crystal	space group	case	functional	remark	net moment [μB/atom]	experimental value
MoFeGa2Ge2	P-4m2	-	AM05	-	0.41	-
Ce2Al2GeSi	Imm2	-	GGA-PBE	-	0.31	-
CoSi2	-	(110) thin film, approx. thickness 11 Å, Cu instead of the outermost Si	RPBE	-	0.05	-
TiO2	-	(110) thin film, approx. thickness 8 Å, Se instead of the outermost O	GGA-PBE	-	0.14	-
(100)-oriented Ti3Cr2N5 surface	C2/m	12.8 Å thick film	GGA-PBEsol	-	0.31	-
Fe3Co2Ni7	P2/m	-	r2SCAN meta-GGA	-	1.45	-
VO2(R)	-	(001) face, 5.6 Å thick film	GGA-PBEsol	-	0.33	-
CrWMo2As4I4	-	two-dimensional crystal	revPBE	-	0.06	-
CrCTe	Pmn21	(100) surface, 6.8 Å film	AM05	-	0.67	-
TbLaTe6	Amm2	sheet, 2 layers	r2SCAN meta-GGA	not the ground state	0.75	-
MnPS3	C2/m	two-dimensional crystal, layer count 2	GGA-PBE	not the ground state	1.00	-
PdCo3	P-6m2	-	GGA-PBEsol	-	1.35	-
L12 PtNi3	-	-	GGA-PBE	-	0.63	saturation moment per atom 0.38 μB (Cu3Au type (L1_2), ordered, annealed, ordered; extrapolated to 0 K)
YMnSi	P4/nmm	(100) surface, 9.7 Å film	GGA-PBEsol	-	0.64	-
(0001)-oriented dhcp Co surface	-	13.9 Å thick film	GGA-PBEsol	-	1.59	-
FeCoNi	C2/m	-	GGA-PBEsol	-	1.60	Fe0.3333Co0.3333Ni0.3333 (alloy, Fm-3m): saturation moment per atom 1.7 μB (5 K, SQUID magnetometry)
(111)-oriented L12 Fe3Pt surface	Pm-3m	4.2 Å thick film	GGA-PBEsol	-	2.22	-
Co3B	Pnma	-	GGA-PBEsol	-	0.85	saturation moment per atom 0.84 μB (Fe3C type, bulk magnetic measurements)
(110)-oriented NiAg surface	Pm-3m	4.2 Å thick film	GGA-PBE	-	0.27	-
(100)-oriented TiNbO4 surface	I-4m2	5.9 Å thick film	GGA-PBEsol	-	0.00	-
B19 TiAu	-	-	GGA-PBE	-	0.32	-
(001)-oriented MnNi2Ge2 surface	Cmcm	5.0 Å thick film	GGA-PBEsol	-	0.63	-
(100)-oriented RhCo surface	C2/m	12.5 Å thick film	GGA-PBEsol	-	1.15	-
(110)-oriented CoRu surface	P4/mmm	10.8 Å thick film	GGA-PBEsol	doubtful	0.33	-
MnSnAs2O8	C2/m	-	r2SCAN meta-GGA	-	0.42	-
GeCrTe3	R-3	sheet, 1 layer	DFT-LDA	-	0.60	-
VCrO2Cl2	-	two-dimensional crystal	HSE06 hybrid DFT	-	0.83	-
(111)-oriented Co3Fe surface	Pm-3m	6.0 Å thick film	LDA (VWN)	-	1.86	-
CrPS4	C2/m	two-dimensional crystal, number of layers: 1	HSE06 hybrid DFT	-	0.50	-
CdCl2-type NiI2	R-3m	sheet, 2 layers	LDA (VWN)	not the ground state	0.62	-
HfVTe4	P2/m	-	LDA (VWN)	-	0.20	-
CoFe	-	(110) thin film, approx. thickness 10 Å, Hf instead of the outermost Fe	GGA-PBEsol	-	1.35	-